C20H14F4I2N2O4 (P-1): calculated and measured properties

Volume
- measured: 12.37 Å³/atom (173 K, diffraction)
- calculated, r²SCAN+rVV10: 11.36 Å³/atom